DFT results

* holmium vanadate (I4$_1$/amd, #141): RPBE (remark: 4f levels left out) theoretical smallest direct band-gap energy E$_g$,dir 2.92 eV; vs measured: band gap = 3.79 eV (optical absorption)
* CrBr3 (R-3): r²SCANh theoretical smallest direct band-gap energy E$_g$,dir 3.00 eV; vs measured: optical gap = 1.68 eV (4.2 K, optical absorption)
* Cu2 Mg1 S4 Si1 (Pmn2$_1$, #31): PBE+D3 theoretical smallest direct band-gap energy E$_g$,dir 1.83 eV; vs measured: band gap = 3.2 eV (powder, UV/Vis/NIR diffuse reflectance)
* erlichmanite (osmium(IV) sulfide), on the r2SCAN structure: evGW0 theoretical smallest direct band-gap energy E$_g$,dir 0.79 eV